crystal & symmetry & system & theory & density of states within about 0.2 eV of the Fermi energy [states/eV per atom] & ⟨v$_F$⟩ [10⁵ m/s] & spin polarisation of the electronic states near the Fermi level [%] & max. atomic spin moment m$_s$ [μ_B] & average in-plane stress (tensile positive) [GPa] & observed \\
\hline
FeNi & R$\bar{3}$m & +1% (0001) biaxial strain & PBEsol & 0.907 & 3.417 & -53.77 & 2.430 & 4.077 & unstrained FeNi (alloy, Fm-3m): ordered moment 2.6 μB (for Fe, neutron diffuse scattering) \\